Simulation summary

We ran PET-OMat-S+D3(BJ) (machine-learned potential) on zinc-blende ZnS and found that its average volume per atom is 19.5 Å^3/atom. In experiments on it, the volume is 19.09 Å³/atom (diffraction).
When ZnMgSn6O8 in P1 is calculated with LDA+U, the average volume per atom is 16.4 Å^3/atom.